Calculated properties

PBE+D3 predicts that CdZnSe2 (P3m1) has a calculated band gap of 0.9 eV. In experiments on CdZnSe2 (alloy, F-43m), the band gap is 2.1 eV (experimental value quoted from Adachi's 2009 compilation).
PBEsol predicts that YAgSi (P6̄2m, no. 189) has an incompressibility of 101 GPa.
rSCAN predicts that ScMg₂Se₃F (P6̄m2, no. 187) (+3% biaxial strain in the (0001) plane) has a volume per atom of 19 Å^3/atom.
r2SCAN predicts that HfAg5Sn2 (Pmm2) (+1% biaxial strain in the (100) plane) has a largest Hf–ligand distance in the first coordination shell of 3.326 Å and an εzz (z normal to the (100) plane) of -0.922 %.
SevenNet-l3i5 (machine-learned potential) predicts that rocksalt ZrN (+1.5% biaxial strain in the (110) plane) has a volume per atom of 13 Å^3/atom. In the lab, unstrained ZrN (Fm-3m) shows a volume of 11.99 Å³/atom (diffraction).
r2SCAN+D3(BJ) predicts that ordered WSnS₂.₅Te₁.₅ (P3m1, no. 156) (+0.5% biaxial strain in the (0001) plane) has a volume per atom of 23 Å^3/atom.
optB88-vdW predicts that ordered Cd₀.₅Hg₀.₅Se (P3m1, no. 156) (+2.4% uniaxial strain along [1-100]) has a volume per atom of 31 Å^3/atom.
r2SCAN predicts that B2 AuCd (+1% biaxial strain in the (110) plane, other dimensions held) has a nearest-neighbor distance averaged over all atoms of 2.918 Å, a shortest Au–neighbor distance in the first coordination shell of 2.918 Å and a largest Au–ligand distance in the first coordination shell of 2.937 Å.
LDA gives PbCdTe₂ (R3̄m, no. 166) (-0.75% biaxial strain in the (0001) plane) an average band velocity magnitude at EF of 5.236 10⁵ m/s, an E_strained − E_unstrained of 0.845 meV atom⁻¹ and a mean in-plane stress σ∥ (positive = tensile) of -0.555 GPa.
PET-OMAD-S (machine-learned potential) gives cubic KZnF₃ a volume per atom of 13 Å^3/atom. Experimentally, it has a volume of 13.29 Å³/atom (diffraction).
PBEsol predicts that ordered InP₀.₂₅Sb₀.₇₅ (P4̄m2, no. 115) has a frequency of the lowest Γ-point optical mode (negative values denote imaginary frequencies) of 35.62 cm⁻¹.
PBEsol gives HfWTi₂Si₄ (Pm, no. 6) (+1% uniaxial strain along [010]) a cell length a of 4.982 Å, a cell length b of 3.740 Å, a length of lattice vector c of 6.406 Å, a crystallographic density Dx of 7.936 g/cm3, a nearest-neighbor distance averaged over all atoms of 2.490 Å and a shortest Si–neighbor distance in the first coordination shell of 2.405 Å.
SCAN predicts that WTiC₂ (P3m1, no. 156) (on the lattice of WSiC2) has a density of states within about 0.2 eV of the Fermi energy of 0.580 states/eV per atom and an average band velocity magnitude at EF of 3.610 10⁵ m/s.
PBE gives Ga₅N₂P₂As (R3m, no. 160) (-2% uniaxial strain along [0001]) a volume per atom of 17 Å^3/atom.
WC gives Ru₃Co₅ (Pmm2, no. 25) a density of states within about 0.2 eV of the Fermi energy of 1.201 states/eV per atom, a near-EF spin polarization of -3.74 % and a maximum site-projected spin moment of 1.614 Bohr magnetons.
r2SCAN+D4 gives rocksalt KCl a calculated minimum direct band gap of 5.867 eV. As measured, KCl (Fm-3m) has a band gap of 8.5 eV (NaCl structure, approximate value).